Compound	Symmetry	System	experiment	Method	Remark	Mean atomic volume [A^3/atom]
zinc blende GaAs	F-43m, No. 216	-1% uniaxial strain along [001]	unstrained GaAs (F-43m): volume = 22.59 Å³/atom (diffraction)	PBE	-	24
CuAu-ordered GaAlAs2	-	+3% uniaxial strain along [100]	-	MACE-MPA-0 (machine-learned potential)	-	24
BiInO2S	I4mm	-	-	SevenNet-l3i5 (machine-learned potential)	-	17
Fe	I4/mmm	-	Fe (Im-3m): volume = 11.78 Å³/atom (diffraction)	MEAM (force field)	doubtful: it relaxed to a cell whose proportions differ from the given one's by over 8%	12
tetragonal Ba2SrTi3O9	P4mm, No. 99	+0.5% biaxial strain in the (100) plane	-	rigid-ion Morse (force field)	doubtful	13
Pb2ZrSnO6	R3m	-	-	LDA	-	14
monoclinic CaTi2S4	C2/m, No. 12	-	-	PBEsol	-	19
Rb2AgSbCl6	Fm-3m	-	-	r²SCAN	-	30
monoclinic Pt4SiGe3	Pm, No. 6	-	-	PET-MAD-S 1.6 (machine-learned potential)	-	16
face-centered cubic Mo	-	-	Mo (Im-3m): volume = 15.57 Å³/atom (diffraction)	PBEsol	-	16
3R-MoTe2	-	-	MoTe2 (P63/mmc): volume = 24.96 Å³/atom (diffraction)	r²SCAN+rVV10	-	26
orthorhombic Zr3WRu2Si3	Amm2, No. 38	+1.5% biaxial strain in the (100) plane	-	MS2	-	16
cubic PtAgCuAl	F-43m, No. 216	-	-	PBE	-	15
monoclinic SnSi	P2_1, No. 4	-	-	r²SCAN	-	24
cubic In4SbP3	P-43m, No. 215	-	-	PET-OMAD-S (machine-learned potential)	-	28
B2 NiGa	Pm-3m, No. 221	-3% biaxial strain in the (110) plane	unstrained NiGa (Pm-3m): volume = 12.02 Å³/atom (diffraction)	LDA	-	11
t-Te	-	-	volume = 33.94 Å³/atom (diffraction)	PBEsol	-	32
4H-Ge	-	+0.75% biaxial strain in the (10-10) plane	unstrained Ge (Fd-3m): volume = 22.64 Å³/atom (298 K, diffraction)	MACE-MPA-0 (machine-learned potential)	-	24
rhombohedral In3AlO6	R3, No. 146	+1.5% uniaxial strain along [1-100]	-	PBEsol	-	12
Co9S8	Fm-3m	-	volume = 14.39 Å³/atom (diffraction)	r²SCAN	-	13
In5AlP2As4	Cm	-	-	PET-OMAD-S+D3(BJ) (machine-learned potential)	-	26
Zn2SiGeN4	Pc	+2% biaxial strain in the (001) plane	-	PBEsol	-	11
ZrSi3C2Ge2	R3m	at 5 GPa	-	GFN1-xTB (tight binding)	-	16
NbSiC2	P63mc	-	-	PBE	-	12
tetragonal Cs2Pb2Cl3Br3	P-4m2, No. 115	-	-	PBEsol	-	38
orthorhombic TiTaRu2	Pmma, No. 51	-	-	MACE-MPA-0 (machine-learned potential)	-	15
Sb3V3N8	Pm	-	-	PET-OMAD-S (machine-learned potential)	-	16
tetragonal Cd3SnTe4	I4/mmm, No. 139	-	-	PBE	-	30
monoclinic Hf3MoTi2N6	C2/m, No. 12	-	-	PBEsol	-	10
rhombohedral Si5CGe4	R3m, No. 160	+2% biaxial strain in the (0001) plane	-	SevenNet-0 (machine-learned potential)	-	20
fcc Al	-	at 9 GPa	Al (Fm-3m) at ambient pressure: volume = 16.60 Å³/atom (diffraction)	SevenNet-l3i5 (machine-learned potential)	-	15
orthorhombic Ta2W2Mo	Fmm2, No. 42	-0.8% uniaxial strain along [001]	-	EAM (force field)	-	17